Computed values

Calculations on wurtzite HgTe (space group #186) with PET-MAD-S 1.6+D3(BJ) (machine-learned potential) yield a bulk modulus of 42 GPa. When HgTe (cubic ZnS type, F-43m) is measured, the bulk modulus is 44 GPa (mean cation polyhedral modulus, equals crystal's by symmetry).

Calculations on Ga5P3As2 (space group R3m) (-1% uniaxial strain along [0001]) with DFT-PBEsol yield a calculated smallest direct gap of 0.989 eV. Experimentally, GaP0.6As0.4 (alloy, F-43m) has a smallest direct gap of 2.16 eV (polycrystal, 1e+17 carriers per cm³, 300 K, electroreflectance).

With DFT-PBE, we obtain for orthorhombic HGaO2 (space group #58) a volume of 8.0 Å³ per atom. Experimentally, HGaO2 (Pnma) has a volume of 8.22 Å³/atom (293 K, diffraction).

Calculations on trigonal Ga3P2As (space group #156) (lattice fixed to that of In3P2As) with MACE-MPA-0 (machine-learned potential) yield a shear modulus (Hill average) of 27.36 GPa, a Young's modulus (Hill average) of 53.59 GPa, an elastic constant C11 of 55.31 GPa, an elastic constant C12 of -0.41 GPa, an elastic constant C13 of -3.91 GPa and an elastic constant C33 of 60.29 GPa.

Calculations on W5Mo2N7 (space group P-6m2) with PET-OMat-S (machine-learned potential) yield a formation energy of -0.27 eV per atom.

Calculations on orthorhombic InGaAl2Sb4 (space group #25) with DFT (r2SCAN) (remark: doubtful) yield a mean electronic relative permittivity of 12.38.

With AM05, we obtain for monoclinic Pb3SSe2 (space group #12) (+1.2% (001) biaxial strain) a calculated smallest direct gap of 0.383 eV.

With GLLB-SC, we obtain for zinc-blende AlP (space group #216) (+1.6% (111) biaxial strain) a mean electron effective mass of 0.35 electron masses.

Calculations on Sr2ZrSnO6 (space group P4/mmm) with SevenNet-l3i5 (machine-learned potential) yield a shear modulus (Hill average) of 86.01 GPa, a Young's modulus (Hill average) of 216.7 GPa, an elastic constant C11 of 262.3 GPa, an elastic constant C12 of 117.2 GPa, an elastic constant C13 of 75.58 GPa and an elastic constant C33 of 291.6 GPa.

With rSCAN, we obtain for trigonal Ti2NbN3 (space group #164) (-1.2% (0001) biaxial strain) a density of states within about 0.2 eV of the Fermi level of 0.441 states/eV per atom.

Calculations on orthorhombic Ta3NbS10 (space group #25) with DFT-PBEsol yield a density of states within about 0.4 eV of the Fermi level of 0.365 states/eV per atom.

With PET-OMat-S (machine-learned potential), we obtain for PbAl (space group R-3m) a volume of 25.8 Å³ per atom.

Calculations on orthorhombic Ni2PtPd (space group #47) with MACE-MPA-0 (machine-learned potential) yield a formation energy of -0.04 eV per atom.

With PET-OMAD-S (machine-learned potential), we obtain for monoclinic NbO2 (space group #12) (uniaxial strain ∥ [001]: -1.5%) a volume of 13.2 Å³ per atom. In experiments on unstrained NbO2 (I41/a), the volume is 11.71 Å³/atom (diffraction).

With DFT-PBEsol, we obtain for Zr3Ti2N5 (space group C2/m) a formation energy of -1.91 eV per atom.

Calculations on monoclinic Cs2Mn2ZnO4 (space group #15) with PBE+U yield a largest spin moment on one atom of 4.520 μB.

Calculations on hexagonal SnCdTe2 (space group #187) (under an applied pressure of 2 GPa) with rev-vdW-DF2 yield a lattice constant a of 4.373 Å, a lattice constant c of 16.82 Å, a density of 5.800 g/cm³, a mean distance to the nearest neighbour of 2.855 Å, a shortest distance from Sn to its first shell of neighbours of 2.975 Å and a longest distance from Sn to its first shell of neighbours of 2.975 Å.

Calculations on rhombohedral GaAl3As3P (space group #160) with GFN1-xTB (tight binding) yield a volume of 22.1 Å³ per atom.

With PET-OMat-S+D3(BJ) (machine-learned potential), we obtain for wurtzite CdTe (uniaxial strain ∥ [1-100]: +0.5%) (remark: without LO-TO splitting) a highest zone-center phonon frequency of 148 cm⁻¹. When unstrained CdTe (F-43m) is measured, the highest zone-centre phonon is 141 cm⁻¹ (Raman scattering).

With DFT-PBE, we obtain for Hf3Co3Sb4 (space group I-43d) a formation energy of -0.45 eV per atom.

Calculations on marcasite FeS2 (space group Pnnm) (-1% biaxial strain in the (001) plane) with DFT (LDA) yield a calculated band gap of 0.95 eV.

Calculations on TaNbO4 (space group Cmmm) with PW91 yield a density of states within about 0.2 eV of the Fermi level of 0.489 states/eV per atom.

Calculations on monoclinic Ga2Al2SnO8 (space group #12) (uniaxial strain ∥ [001]: +1%) with mBJ yield a hole mass (harmonic mean over directions) of 3.422 m_e.

Calculations on gamma-SnF2 (space group #92) with DFT-PBEsol yield a volume of 17.4 Å³ per atom. In experiments on SnF2 (P212121), the volume is 18.11 Å³/atom (diffraction).

Calculations on trigonal HgMg3S2Se2 (space group #156) with DFT-PBEsol yield a mean electron effective mass of 0.15 electron masses.

With optB88-vdW, we obtain for rhombohedral Co3NiSi4 (space group #146) (remark: doubtful: it includes the strain energy of another functional's geometry) a formation energy of -0.45 eV per atom.

With DFT-PBE, we obtain for tetragonal Li4SrSe2I2 (space group #123) (uniaxial strain ∥ [110]: +2%) a mean electron effective mass of 0.57 electron masses.

With DFT-PBEsol, we obtain for monoclinic Y6ScInN8 (space group #12) (+2% (001) biaxial strain) a longest distance from Sc to its first shell of neighbours of 2.358 Å and a strain normal to the (001) plane of -1.114 %.

With DFT-PBEsol, we obtain for tetragonal HfCrN2 (space group #123) (remark: doubtful: it includes the strain energy of another functional's geometry) a formation energy of -1.24 eV per atom.

With DFT-PBE, we obtain for a free-standing 2D crystal of InGaTe3 (remark: doubtful) an ionization potential of 5.36 eV.

With DFT (r2SCAN), we obtain for orthorhombic GeSb2SeTe3 (space group #44) (under an applied pressure of 1 GPa) a lattice constant a of 5.908 Å, a lattice constant b of 6.029 Å, a lattice constant c of 12.11 Å, a density of 5.992 g/cm³, a mean distance to the nearest neighbour of 2.768 Å and a shortest distance from Se to its first shell of neighbours of 2.433 Å.

Calculations on cubic AlSb (space group #205) with DFT-PBEsol yield a formation energy of -0.02 eV per atom. In the lab, AlSb (zincblende, F-43m) shows a formation enthalpy of -50.4 kJ/mol (298.15 K).